Computed values

[PBE] ordered Mg0.5Zn0.5S0.5Se0.5 (#156), (11-20) surface plane, 6.1 Å thick film: surface energy per unit area = 0.35 J/m²
[PBE] ordered W0.5Mo0.5GeSi, slab cut parallel to the (100) plane, ~8 Å thick, indexed on the ordered crystal's axes, outermost Ge replaced by Hf: mean NN distance = 2.650 angstrom, out-of-plane distance between the outermost atoms = 7.127 angstrom, nearest-neighbor distance between a substituted site and the rest of the film = 2.768 angstrom
[PBEsol] GeSb2SnTe5 (#8): formation energy = -0.10 eV/atom
[SevenNet-0 (machine-learned potential)] RuTi (Pm-3m), (110) surface, 8.6 Å film: surface energy per unit area = 1.58 J/m²
[SevenNet-0 (machine-learned potential)] Sn5S2Se3 (R-3m), (11-20) surface, 8.4 Å film: surface energy per unit area = 0.12 J/m²
[PBEsol] N6NbTa5 (#189), point defect C_N (next to 1 Nb and 4 Ta), dopant: C, 16.7%: electronic density of states near the Fermi level (within about 0.4 eV) = 0.123 states/eV per atom
[LDA] Ge3N2O3 (#63): computed E_gap = 1.83 eV
[PBE] ordered Ga0.75Al0.25P (#115), point defect C_P (next to 4 Ga), 1 in every 16 substituted: substitutional energy = 2.85 eV
[PBE+D3(BJ)] BiSbSe2Te (R3m), sheet, 1 layer: computed E_gap = 0.77 eV; vs experimental value: bulk BiSbSe2Te (phase not stated): band gap 0.3 eV (single crystal, approximate, bulk gap of topological insulator)
[MACE-MPA-0 (machine-learned potential)] TlSe-type InSe2Tl, (101) surface plane, 10.4 Å thick film: surface energy per unit area = 0.31 J/m²
[PET-OMat-S (machine-learned potential)] TiV3Al2C2 (P3m1), Cd substituting for Al (next to 6 Al and 6 V), 1 in 8: substitutional energy = 1.20 eV
[PBEsol] diamond-cubic Ge, (001) surface plane, hydrogen-terminated film, 5.7 Å thick: computed E_gap = 1.84 eV
[PBEsol] WC-type MoP, (11-20) surface plane, 9.6 Å thick film: electronic density of states near the Fermi level (within about 0.2 eV) = 0.897 states/eV per atom
[PBE] greenockite (CdS), (11-20) surface plane, 8.4 Å thick film: EA = 4.30 eV; vs experimental value: CdS (P63mc): electron affinity 4.5 eV (approximate value)
[r2SCAN] SnGe2Si5 (Amm2): formation energy = 0.08 eV/atom
[PBE] C2SiTa (#156), vanadium atom occupying a Ta lattice site, 1 in every 9 substituted: electronic density of states near the Fermi level (within about 0.4 eV) = 0.414 states/eV per atom
[PBE] NbS2 (P42/mnm), (100) surface, 9.0 Å film: computed E_gap = 0.00 eV; vs experimental value: bulk NbS2 (2H, P63/mmc): band gap 0 eV (a metal, no gap)
[LDA] Al6IrNi2PtRh2 (#107) (remark: doubtful: it includes the strain energy of another functional's geometry): formation energy = -0.90 eV/atom
[PBE0@PBE] β-Ge3N4 (#176), (0001) surface plane, 7.7 Å thick film: E_vac − E_VBM = 7.20 eV
[PBE] W2NiAl5 (P4/mmm), neutral Al-on-W antisite (next to 8 Al and 4 Ni), 32-atom cell: electronic density of states near the Fermi level (within about 0.4 eV) = 0.391 states/eV per atom, maximum local spin moment = 0.001 Bohr magnetons
[HSEsol] double perovskite Cs2AgInBr6 (Fm-3m), neutral In vacancy, 40-atom cell (remark: doubtful): computed largest energy gap near the Fermi level = 1.223 eV; vs experimental value: undoped Cs2AgInBr6 (Fm-3m): optical gap 2.36 eV (powder, diffuse reflectance)
[PBE] ordered GaAs0.2Sb0.8 (#160), point defect Te_Sb (site 1 of 4), dopant: Te, 25%: electronic density of states near the Fermi level (within about 0.4 eV) = 0.251 states/eV per atom
[HSE06@PBE] O6Si2Sn (#5), neutral point defect V_O (site 2 of 3), 36-atom host supercell: computed largest energy gap near the Fermi level = 4.287 eV, computed E_LUMO − E_HOMO = 4.287 eV
[revPBE+D3(BJ)] AsGeSe (#52), 2D sheet, N = 3 layers: E_vac − E_VBM = 5.49 eV